As measured, BP (zinc blende, F-43m) has a bulk modulus of 174 GPa (powder, 300 K, XRD in diamond anvil cell). We ran GFN1-xTB (tight binding) on hexagonal boron monophosphide (space group P63/mmc, No. 194) and found that its B0 is 76 GPa.
We ran DFT-PBE on InGaTe2 (space group P4/mmm) and found that its B0 is 42 GPa.
We ran DFT-PBE on ZrZn3 (space group Fm-3m) and found that its B0 is 97 GPa.
When NaLaTiO4 (space group I4mm) is calculated with SevenNet-l3i5 (machine-learned potential), the B0 is 135 GPa.